DFT results

Sn₂ZnS₂Se (#44) | vdW-DF-cx | volume 27.3 Å³ per atom
Co4Al3Fe (P4/mmm), +3% biaxial strain in the (100) plane | MACE-MPA-0 (machine-learned potential) | volume 12.1 Å³ per atom
ZrGeSiO₆ (#3) | PBE | volume 18.7 Å³ per atom
multilayer Ti₃C₂ MXene, under 8 GPa | PET-OMat-S (machine-learned potential) | volume 11.8 Å³ per atom
CoNi₄Si₁₀ (#166), uniaxial [0001] strain of -1% | GFN1-xTB (tight binding) | volume 14.6 Å³ per atom
VO₂(B) (#12) | PBEsol | volume 11.1 Å³ per atom [lab value: volume 11.42 Å³/atom (diffraction)]
ordered WS₀.₅Se₁.₅ (#156) | PBE+D3(BJ) | volume 19.2 Å³ per atom
Zn₃S₂Se (#156), under 6 GPa | PBEsol | volume 18.9 Å³ per atom